Computed values

Crystal  Space group  System  Theory  Mean atomic volume [Å^3/atom]  observed
Fe5Pt  Cmmm  -  MACE-MPA-0 (machine-learned potential)  12.7  -
ordered HfGe0.5Si0.5O4  I-4  -  DFT-r2SCAN  9.9  -
wurtzite magnesium telluride  P63mc  +1.6% equibiaxial strain in (11-20)  DFT-PBE  35.0  unstrained MgTe (P63mc): volume = 33.00 Å³/atom (diffraction)
L12 AlPt3  -  +1.6% equibiaxial strain in (001)  DFT-PBEsol  14.8  -
ordered Ge0.25Si0.75  P3m1  ε_[0001] = -1.6%, uniaxial  DFT-PBE  21.0  -
ordered Ge0.5Si0.5O2  Pmn21  +1.6% equibiaxial strain in (001)  MACE-MPA-0 (machine-learned potential)  9.0  -
Ti2HfPb3O9  Cm  -  DFT-PBEsol  12.9  -
PbSnPAs  R3m  -  PBE+D3(BJ)  32.4  -